compound & space group & system & theory & remark & result & experiment \\
\hline
NiFe & Cccm, No. 66 & (001) surface, 3.7-Å-thick slab & RPBE & - & work function 3.5 eV & - \\
NbMnGe4 & - & (100) film, about 8 Å thick ({001} on the underlying tetragonal axes) & PBE & - & density of states within about 0.2 eV of the Fermi level 0.675 states/eV per atom; spin polarisation near the Fermi level 0.95 %; largest spin moment on one atom 2.261 μB & - \\
HfSiO4 & Cmmm, No. 65 & - & PBEsol & - & volume 10 Å³ per atom & HfSiO4 (I41/amd): volume 10.73 Å³/atom (diffraction) \\
PbCdI4 & P3m1, No. 156 & Au at the Cd position, on 1 of 4 sublattice sites & PBE+rVV10L & - & net spin moment of the cell 1 μB; largest spin moment on one atom 0.268 μB & - \\
TiTaC2 & P2/m, No. 10 & - & PBE & - & calculated band gap 0.0 eV & - \\
Mg3CdZn4O8 & Pm, No. 6 & neutral Mg vacancy defect (site 3 of 3), 32-atom supercell & PBE & - & mean outward shift of the defect site's first shell of neighbours 0.201 Å; largest shift of a host atom 0.369 Å & - \\
Co2NiSi6 & P-3m1 & - & PBEsol & - & lattice constant a 3.773 Å; lattice constant c 9.190 Å; density 5.058 g/cm³; mean distance to the nearest neighbour 2.282 Å; shortest distance between two atoms 2.262 Å & - \\
In3GaAlP5 & R3m, No. 160 & - & r2SCAN+rVV10 & - & calculated widest gap near the Fermi level 1.121 eV; calculated gap between filled and empty levels 1.121 eV & - \\
TeSe & C2, No. 5 & neutral H at an interstitial site, 36-atom supercell, Se-rich conditions & PBE & doubtful & defect formation energy 0.8 eV & - \\
TiNbCN & R3m, No. 160 & - & PBEsol & - & lattice constant a 3.061 Å; lattice constant c 15.10 Å; density 6.782 g/cm³; mean distance to the nearest neighbour 2.146 Å; shortest distance between two atoms 2.119 Å & - \\
GeSb2Te4 & R3m & sheet, 2 layers & rev-vdW-DF2 & doubtful & work function 4.4 eV & - \\
ZrSe2 & Pca2_1, No. 29 & (100) surface, 6.7-Å-thick slab & PBE & doubtful: it includes the strain energy of another functional's geometry & surface energy 0.7 J/m² & - \\
SiGe & R-3m & (11-20) surface, 7.9 Å film, hydrogen-capped & PBEsol & - & ionization potential 4.6 eV & - \\
TaWS2Se2 & P-6m2, No. 187 & Br at the S position, on 1 of 8 sublattice sites & LDA & - & density of states within about 0.4 eV of the Fermi level 0.429 states/eV per atom & - \\
wurtzite ZnS & P63mc & (10-10) surface, 6.6 Å film & HSE06@PBE & - & calculated band gap 3.6 eV & bulk ZnS (2H, P63mc): band gap 3.91 eV (2 K, gap at Gamma) \\
Mg3Zn5O8 & Cm, No. 8 & - & HSE06 & - & calculated widest gap near the Fermi level 3.313 eV; calculated gap between filled and empty levels 3.313 eV & - \\
Ti2TaW3 & P3m1 & - & PBEsol & - & density of states within about 0.2 eV of the Fermi level 1.067 states/eV per atom; shear modulus (Hill average) 79.74 GPa; Young's modulus (Hill average) 213.9 GPa; elastic constant C11 328.4 GPa; elastic constant C12 186.1 GPa; elastic constant C13 166.7 GPa & - \\
dreyerite (BiVO4) & - & neutral Bi vacancy defect, 36-atom supercell & PBE & - & mean outward shift of the defect site's first shell of neighbours 0.086 Å; largest shift of a host atom 0.220 Å & - \\
Li2WO4 & Fd-3m, No. 227 & neutral O self-interstitial, 28-atom supercell & HSE06@PBE & - & calculated widest gap near the Fermi level 5.459 eV; calculated gap between filled and empty levels 5.459 eV & undoped Li2WO4 (R-3): optical gap 4.1 eV (direct allowed Tauc fit, UV-Vis Kubelka-Munk Tauc plot) \\
3R-MoSe2 & R3m & sheet, 3 layers & PBE+D3(BJ) & - & mean distance to the nearest neighbour 2.527 Å; height between the outermost atoms 16.04 Å; mean spacing of the layers 6.347 Å & - \\
AsP & - & (11-20)-oriented film, ≈9-Å-thick layer & HSE06 & - & electron affinity 4.7 eV & - \\
KI & Pm-3m & (110) surface, 6.1 Å film & PET-MAD-S 1.6+D3(BJ) (machine-learned potential) & - & surface energy 0.2 J/m² & KI (Fm-3m): surface energy 0.139 J/m² ((001) face, extrapolated to 0 K, cleavage or contact angle) \\
AgPdAl2 & Fm-3m, No. 225 & (110) surface, 11.1-Å-thick slab & PBE & - & work function 4.6 eV & - \\
ZnMn2O4 & I4_1/amd, No. 141 & neutral Zn vacancy defect, 28-atom supercell & PBEsol & not the ground state & net spin moment of the cell 26 μB; largest spin moment on one atom 3.131 μB & - \\